DFT results

Calculations on lithium vanadium oxyfluoride (P-3m1, No. 164) with r2SCAN+U yield an E_f of -2.71 eV atom⁻¹.
Calculations on Ni3Se2S (P6_3/mmc, No. 194) with r2SCAN yield a highest magnetic moment on any atom of 1.19 Bohr magnetons and a μ_0M_s of 0.00 T.
With r2SCAN, we obtain for Na4GeO4 (I-42m) a cell volume per atom of 13.8 A^3/atom.
Measurements on Bi2Ge2Te5 (P-3m1) find a formation enthalpy of -210 kJ/mol (powder, 298 K, EMF of concentration cells). Calculations on hexagonal Bi2Ge2Te5 (P-3m1, No. 164) with r2SCAN+D4 yield an E_f of -0.14 eV atom⁻¹.
With PBE+U, we obtain for Sr2FeSiO6 (Fm-3m, No. 225) a cell volume per atom of 11.4 A^3/atom.
With r2SCAN, we obtain for BaNi5Sb3 (Cmcm, No. 63) a net magnetic moment μ of 0.00 μ_B/atom.
Calculations on Li4PdO4 (C2/m) with r2SCAN yield a theoretical direct band gap of 1.83 eV.
Calculations on Hf4OsIrGe2 (Amm2) with r2SCAN yield an E_f of -0.76 eV atom⁻¹.
Calculations on Gd3NCl6 (Cm, No. 8) with r2SCAN+rVV10 (remark: the magnetic order is undecided) yield a net magnetic moment μ of 0.70 μ_B/atom.
With r2SCAN, we obtain for Gd3CuO6 (Cmc21) a net magnetic moment μ of 1.90 μ_B/atom.
With PBEsol+DMFT at 1200 K, paramagnetic, we obtain for La2MgVO6 (P2_1/c, No. 14) (double counting: following, kelvin: 1200) a PM-state E_gap (DMFT) of 0.7 eV, a maximum single-axis long-lived local moment of the paramagnetic phase from DMFT of 1.0 Bohr magnetons and a largest equal-time local moment along one axis in DMFT of 1.52 Bohr magnetons.
With r2SCAN, we obtain for LiEuHfF7 (Cmcm, No. 63) a ρ_calc of 6.03 g/cm^3, an energy above the convex hull of competing phases of 65 meV/atom and an atomization energy per atom of 5.50 eV atom⁻¹.
Calculations on CuPSe4 (C2/c, No. 15) with r2SCAN yield an E_f of -0.10 eV atom⁻¹.
With r2SCAN+rVV10, we obtain for Rb2MnBr5 (P4/mmm, No. 123) a net magnetic moment μ of 0.00 μ_B/atom.
Calculations on NaCaPt2Cd (Pmmm) with r2SCAN yield an E_f of -0.62 eV atom⁻¹.
With r2SCAN+rVV10, we obtain for LiZnP (F-43m) a net magnetic moment μ of 0.00 μ_B/atom.
Calculations on Na2AgBiO4 (P2_1/m, No. 11) with r2SCAN yield a theoretical direct band gap of 0.40 eV.
With r2SCAN linear response, mean field, we obtain for Pd2TeO6 (P312, No. 149) (transition: Néel) a mean-field T_N from linear-response exchange constants of 143 K.
With r2SCAN+U, we obtain for Ba2CoMnO6 (Pmma, No. 51) a highest magnetic moment on any atom of 2.52 Bohr magnetons, a μ_0M_s of 0.00 T and an energy by which FM order is favored over the best competing order of -60 meV per magnetic atom.
With PBE, we obtain for calcite-type vanadium(III) borate (R-3c, No. 167) an elastic shear modulus of 93 GPa and an elastic modulus (E) of 240 GPa.
Calculations on V2CN (P4/mmm, No. 123) with r2SCAN yield a cell volume per atom of 8.9 A^3/atom.
With HSE06, we obtain for Cu2MnGeTe4 (I-4, No. 82) a theoretical bandgap of 0.70 eV.
With r2SCAN, we obtain for Pd2BeAl (Fm-3m, No. 225) an E_f of -0.70 eV atom⁻¹.
Calculations on Lu2Bi2Hf3S12 (C2/m, No. 12) with r2SCAN+rVV10 yield a ρ_calc of 5.87 g/cm^3, an energy above the convex hull of competing phases of 59 meV/atom and an atomization energy per atom of 5.28 eV atom⁻¹.
With r2SCAN+rVV10, we obtain for AlHSe (C2/m) a ρ_calc of 3.51 g/cm^3, an energy above the convex hull of competing phases of 15 meV/atom and an atomization energy per atom of 3.50 eV atom⁻¹.
With HSE06, we obtain for CsCaBi (P4/nmm) an E_f of -0.84 eV atom⁻¹.
With r2SCAN, we obtain for ScMgH5 (P4/mmm, No. 123) a ρ_calc of 2.35 g/cm^3, an energy above the convex hull of competing phases of 81 meV/atom, an atomization energy per atom of 2.86 eV atom⁻¹ and a total density of states (TDOS) at EF of 0.02 per eV per atom.
With PBE, we obtain for LaAlSi (I4_1md, No. 109) a ρ_calc of 4.69 g/cm^3, an energy above the convex hull of competing phases of -88 meV/atom, an atomization energy per atom of 4.76 eV atom⁻¹ and a total density of states (TDOS) at EF of 0.12 per eV per atom.
With r2SCAN, we obtain for Li2Pd (Fm-3m, No. 225) a net magnetic moment μ of 0.00 μ_B/atom.
Calculations on Cr4ZnSb4Te (R3m, No. 160) with r2SCAN yield a ρ_calc of 6.54 g/cm^3, an energy above the convex hull of competing phases of 35 meV/atom, an atomization energy per atom of 2.98 eV atom⁻¹ and a total density of states (TDOS) at EF of 0.29 per eV per atom.
Calculations on CmB6 (Pm-3m, No. 221) with PBE yield a highest magnetic moment on any atom of 6.52 Bohr magnetons, a μ_0M_s of 0.00 T, an absolute DOS spin polarization at EF of 0.0 % and an energy by which FM order is favored over the best competing order of -11 meV per magnetic atom.
With r2SCAN, we obtain for PbOs2O6 (P-1, No. 2) a net magnetic moment μ of 0.00 μ_B/atom.